First-principles data

Within DFT-PBEsol, In2Ga3P2Sb3 (Imm2, #44) is found to have an energy of formation of -0.16 eV per atom.
Within DFT-PBEsol, cadmium antimonide(001) (Pbca, #61) (17.1 Å thick) is found to have a mean distance to the nearest neighbour of 2.787 Å, a distance between the film's outermost nuclei of 14.97 Å and a shortest distance between two atoms of 2.749 Å.
Within DFT (r2SCAN), a neutral missing tantalum atom (v_Ta) (site 1 of 3) in Ta3Al5 (P4/mmm, #123) (periodic cell with 32 atoms) is found to have a density of states within about 0.4 eV of the Fermi level of 0.472 states/eV per atom.
Within DFT-PBE, Fe5Rh4Co (P4/m, #83) is found to have a largest spin moment on one atom of 3.144 μB.
Within MACE-MPA-0 (machine-learned potential), Ni3Sn4 (C2/m, #12) is found to have an energy of formation of -0.24 eV per atom. As measured, it has a formation enthalpy of -168 kJ/mol (solution calorimetry in liquid tin).
Within DFT (LDA), MnP-type nickel germanide(010) (3.5 Å thick) (remark: doubtful: it includes the strain energy of another functional's geometry) is found to have a surface energy of 1.62 J/m².
Within r²SCAN+rVV10, a neutral sulfur antisite on the selenium site (S_Se) in Mo2S2SeTe (P3m1, #156) ((0001) biaxial strain ε = -3%, 24-atom cell, relative to the pure elements) (remark: doubtful: it includes the strain energy of another functional's geometry) is found to have a defect formation energy of -0.59 eV.
The (001) surface of CoNiGeSi (P21/m) (17.5 Å film) was studied in DFT-PBE, where its computed band gap equals 0.00 eV.